Calculated properties

Q: What does PBEsol give for EuVO2S (P4/mmm, #123)?
A: The heat of formation is -2.2 eV/atom.

Task: estimate the LDA result for TiWAl4 (Amm2).
Answer: heat of formation -0.2 eV/atom

Q: What does PBE give for Mg2HgZnO4 (Imm2)?
A: The heat of formation is -1.6 eV/atom.

Q: What does PET-OMat-S (machine-learned potential) give for TiSiC2 (P6_3mc, #186)?
A: The heat of formation is -0.1 eV/atom.

Q: What does MACE-MPA-0 (machine-learned potential) give for Pd4GeGa (P-6m2, #187)?
A: The heat of formation is -0.5 eV/atom.

Q: What does LDA give for Pb2SSe (R-3m)?
A: The heat of formation is -0.6 eV/atom.

Q: What does PBEsol give for Hf8C3N3 (Cm, #8) (Cm configuration, 67% heteroatomic pairs)?
A: The heat of formation is -1.3 eV/atom.

Q: What does PBE give for SrTiO3 (P4/mbm, #127)?
A: The heat of formation is -3.3 eV/atom.
In the lab, SrTiO3 (Pm-3m) shows a formation enthalpy of -1671 kJ/mol (298 K, Kubaschewski's thermochemical tables).